Computed values

With DFT (PBEsol), we obtain for HgMg3S2Se2 [P3m1, No. 156] (remark: without LO-TO splitting) a highest Γ-point phonon frequency of 361 cm-1.
Calculations on Cu3TeS3Cl [R3m, No. 160] with DFT (PBE) (remark: without LO-TO splitting) yield a highest Γ-point phonon frequency of 334 cm-1. Experimentally, it has a highest zone-centre phonon of 359 cm⁻¹ (powder, Raman).
Calculations on Nb8AsP7 [C2, No. 5] with PET-MAD-S 1.6 (machine-learned potential) (remark: without LO-TO splitting) yield a highest Γ-point phonon frequency of 368 cm-1.
Calculations on KBiRu2O6 [Imm2] with SevenNet-l3i5 (machine-learned potential) (remark: without LO-TO splitting) yield a highest Γ-point phonon frequency of 608 cm-1.
Calculations on PtCu2 [P-3m1, No. 164] (under biaxial strain of +1% in the (0001) plane) with DFT (PBE) (remark: without LO-TO splitting) yield a highest Γ-point phonon frequency of 234 cm-1.
Calculations on Zn2SSe [P3m1, No. 156] (uniaxially strained by +1% along [11-20]) with Stillinger-Weber (force field) (remark: without LO-TO splitting) yield a highest Γ-point phonon frequency of 444 cm-1.
Calculations on rock-salt MgS [Fm-3m] with AM05 (remark: without LO-TO splitting) yield a highest Γ-point phonon frequency of 241 cm-1. In the lab, MgS (Fm-3m) shows a highest zone-centre phonon of 240 cm⁻¹ (infrared spectroscopy).
Calculations on GeSi5N8 [I-4] (+4.5% biaxial strain in the (100) plane) with DFT (r2SCAN) (remark: without LO-TO splitting) yield a highest Γ-point phonon frequency of 904 cm-1.
Calculations on Ta2Cl [C2/m, No. 12] with DFT (PBEsol) (remark: without LO-TO splitting) yield a highest Γ-point phonon frequency of 256 cm-1.
Calculations on Ge2Sb2S5 [P-3m1, No. 164] with DFT (LDA) (remark: without LO-TO splitting) yield a highest Γ-point phonon frequency of 288 cm-1.
With RPBE, we obtain for WGe2 [I4/mmm, No. 139] (4.5 GPa) (remark: without LO-TO splitting) a highest Γ-point phonon frequency of 269 cm-1.
Calculations on CdZnTe2 [P-4m2, No. 115] (uniaxially strained by +1.6% along [001]) with DFT (PBE) (remark: without LO-TO splitting) yield a highest Γ-point phonon frequency of 162 cm-1.
With SevenNet-l3i5 (machine-learned potential), we obtain for zinc-blende InAs [F-43m] (remark: without LO-TO splitting) a highest Γ-point phonon frequency of 197 cm-1. When it is measured, the highest zone-centre phonon is 221.8 cm⁻¹ (polycrystal, 295 K, micro-Raman).
Calculations on GeSi11 [P3m1, No. 156] with DFT (PBEsol) (remark: without LO-TO splitting) yield a highest Γ-point phonon frequency of 504 cm-1.
With DFT (PBEsol), we obtain for SrEuMg4Sb4 [P2/m, No. 10] (remark: without LO-TO splitting) a highest Γ-point phonon frequency of 259 cm-1.
Calculations on Ta2Nb2AsP3 [C2, No. 5] with PET-OMAD-S (machine-learned potential) (remark: without LO-TO splitting) yield a highest Γ-point phonon frequency of 392 cm-1.